{"compound": "In₃Al₂P₂As₃", "space_group": "R3m", "method": "MACE-MPA-0 (machine-learned potential)", "Hill shear modulus [GPa]": 26.77, "polycrystalline Young's modulus (Hill) [GPa]": 70.87, "c11 [GPa]": 112.2, "c12 [GPa]": 49.73, "c13 [GPa]": 39.35, "c33 [GPa]": 121.9}
{"compound": "alpha-lithium oxide", "system": "under uniaxial strain of +3% in the [001] direction", "expt.": "Li2O (Fm-3m): static permittivity = 8.06 (by infrared reflectivity, on a single crystal)", "method": "BLYP", "static k value": 8.4}
{"compound": "SrMg₂SbBi", "space_group": "P3m1", "method": "DFT-PBEsol", "cell volume per atom [Å^3/atom]": 30.5}
{"compound": "MnCo₂Ge", "space_group": "Fm3̄m", "system": "at 2.5 GPa", "expt.": "MnCo2Ge (Fm-3m) at ambient pressure: saturation moment per atom = 1.27 μB (magnetisation measurement)", "method": "HISS", "magnetization M [μB per atom]": 1.95}
{"compound": "In₂BC₂", "space_group": "I4/mmm", "method": "optB86b-vdW", "formation enthalpy [eV/atom]": 0.76}
{"compound": "Ti₂Sn", "space_group": "P6₃/mmc", "system": "-3% (0001) biaxial strain", "method": "hybrid DFT (HSE06)", "lowest optical phonon frequency at Γ (imaginary shown as negative) [cm^-1]": 80.61}
{"compound": "Sc₄InAl", "space_group": "P6̄m2", "system": "+3% [0001]/[11̄00] shear strain", "method": "hybrid DFT (HSE06)", "calculated energy band gap [eV]": 0.00}
{"compound": "C16 Zr2Ni", "space_group": "I4/mcm", "method": "hybrid DFT (HSE06)", "density of states N(E) averaged over approximately EF ± 0.4 eV [states/eV per atom]": 0.741}